Computed values

Compound & Symmetry & System & Functional & Remark & Density of states within about 0.2 eV of the Fermi energy [states/eV per atom] & Maximum local spin moment [Bohr magnetons] & Highest atom-resolved orbital moment m$_L$ in absolute value [Bohr magnetons] & experiment \\
\hline
tetragonal lead iron tantalate (Pb$_2$FeTaO$_6$) & #123 & (110) plane strained biaxially by -2.4% & r2SCAN+SOC & not the ground state & 0.091 & 4.073 & 0.025 & unstrained Pb2FeTaO6 (alloy, R3m): ordered moment = 3.08 μB (for Fe, 10 K, neutron powder diffraction) \\